formula, symmetry, case, functional, remark, result, experiment
α-gallium oxide, "R-3c, No. 167", -, DFT-LDA, -, atomic volume 9.7 Å³/atom, "Ga2O3 (C2/m): volume 10.44 Å³/atom (273 K, diffraction)"
TmNiAs, "F-43m, No. 216", -, PET-OMat-S (machine-learned potential), -, enthalpy of formation -0.95 eV atom⁻¹, -
WTaS2Se2, "Pm, No. 6", -, PET-OMat-S (machine-learned potential), doubtful: it includes the strain energy of another functional's geometry, enthalpy of formation -0.79 eV atom⁻¹, -
cubic titanium dioxide, "Fm-3m, No. 225", -, LAK, -, atomic volume 9.4 Å³/atom, TiO2 (P42/mnm): volume 10.39 Å³/atom (diffraction)
TiWO5, "I4mm, No. 107", at 8 GPa, GGA-PBE, -, atomic volume 16.7 Å³/atom, -
Al2B3N5, "R3m, No. 160", -, PET-OMAD-S (machine-learned potential), -, enthalpy of formation -1.09 eV atom⁻¹, -
Sr4Al2PN, "Amm2, No. 38", -, DFT-LDA, -, mean density of states in a window of roughly ±0.2 eV centred on EF 0.438 states/eV per atom, -
Y2InAlN4, "P2/m, No. 10", -, PET-OMAD-S (machine-learned potential), -, modulus of rigidity (Hill average) 84.76 GPa; Young's modulus E in the Hill approximation 219.8 GPa; ν_VRH 0.297; longitudinal wave velocity of the polycrystalline aggregate 6.811 km s⁻¹; transverse elastic wave velocity in the polycrystal 3.663 km s⁻¹; θD from the mean sound velocity 526.8 K, -
AlGaSe2Te, "R3m, No. 160", -, GGA-PBEsol, -, mean density of states in a window of roughly ±0.2 eV centred on EF 0.254 states/eV per atom, -
HfWN2, P4/mmm, -, AM05, -, mean density of states in a window of roughly ±0.2 eV centred on EF 0.496 states/eV per atom; average vF 6.232 10⁵ m/s, -
Li2FeTe2, P-4m2, -1% biaxial strain in the (001) plane, SevenNet-l3i5 (machine-learned potential), not the ground state, strain-induced change in total energy 0.569 meV/atom; mean in-plane stress σ∥ (positive = tensile) -0.353 GPa, -
L12 AuCu3, Pm-3m, "+3% uniaxial strain along [001], other dimensions held", CHGNet 0.3.0 (machine-learned potential), -, lowest zone-centre optic mode frequency (negative when imaginary) 74.26 cm^-1, -
c-Zr3N4, I-43d, -, GGA-PBE, without LO-TO splitting, top zone-centre optical mode 644 cm^-1, -
Cu5Zn, P-3m1, +1.2% biaxial strain in the (11-20) plane, GGA-PBEsol, -, atomic volume 11.8 Å³/atom, -
FeCo3Se8, "R-3, No. 148", -, PET-OMat-S (machine-learned potential), without LO-TO splitting, top zone-centre optical mode 267 cm^-1, -
Al6N5P, "Cm, No. 8", -, PET-OMat-S (machine-learned potential), -, modulus of rigidity (Hill average) 90.07 GPa; Young's modulus E in the Hill approximation 226.6 GPa; ν_VRH 0.258; empirically estimated Vickers hardness 13.60 GPa; longitudinal wave velocity of the polycrystalline aggregate 9.513 km s⁻¹; transverse elastic wave velocity in the polycrystal 5.433 km s⁻¹, -
CrNiAg4, P6222, -, GGA-PBE, -, enthalpy of formation 0.36 eV atom⁻¹, -
W2GeSiO8, Pmmm, -, rev-vdW-DF2, -, atomic volume 10.2 Å³/atom, -
LaSc2S4I, "P4/mmm, No. 123", -1% uniaxial strain along [100], GGA-PBEsol, -, strain-induced change in total energy 0.474 meV/atom; uniaxial stress σ (positive in tension) -0.480 GPa, -
InGa2Bi3, "P3m1, No. 156", -, PW91, -, mean density of states in a window of roughly ±0.2 eV centred on EF 0.120 states/eV per atom, -
PbGeC2, "P-4m2, No. 115", +1% uniaxial strain along [110], PET-OMat-S (machine-learned potential), -, atomic volume 15.3 Å³/atom, -
CoCu, "C2/m, No. 12", +0.8% uniaxial strain along [100], GGA-PBE, "doubtful: the average over energy may be far from the value at the Fermi level itself, and can even change the other way", mean density of states in a window of roughly ±0.2 eV centred on EF 1.010 states/eV per atom; average vF 2.561 10⁵ m/s; spin polarization near the Fermi level -66.53 %, -
SiGe, "F-43m, No. 216", on the lattice of SiSn, B3LYP, "doubtful: the run may have ended in a false, metastable or unconverged electronic or spin state", theoretical Eg 0.00 eV, "Si0.5Ge0.5 (alloy, amorphous): optical gap 1.45 eV (film, hydrogenated a-Si,Ge:H, about 50 at.% Ge, glow discharge, Tauc plot)"
BN (boron nitride), "P6_3/mmc, No. 194", -, rVV10, doubtful, lattice parameter c 6.691 Å, "a = 2.504, c = 6.674 Å (hexagonal, graphite-like)"